Formula; Space group; Case; Theory; Result; measured
Ti₃Al₂MgO₁₀; P1̄, No. 2; -; HSE06 hybrid DFT; calculated smallest direct gap 4.51 eV; -
calcite-type ScBO3; R-3c; temperature: 300, grain: 20; r2SCAN meta-GGA; "r2SCAN-BTE phonon thermal conductivity at 300 K, maximised over all directions 18.34 W/m·K; direction-averaged phonon thermal conductivity of the isotopically pure crystal at 300 K from the Boltzmann transport equation with r2SCAN 18.13 W/m·K; Γ_4ph/Γ_total of heat-carrying phonons at 300 K (r2SCAN, BTE) 5.0 %; cutoff MFP giving half of the total lattice thermal conductivity at 300 K by the BTE with the r2SCAN meta-GGA 33.1 nm; aa component of the lattice thermal conductivity tensor at 300 K (BTE with r2SCAN force constants) 18.34 W/m·K; lattice thermal conductivity along the b axis at 300 K (BTE, r2SCAN) 18.34 W/m·K"; thermal conductivity = 23 W/(m K) (along c, 300 K, absolute steady-state longitudinal heat flow)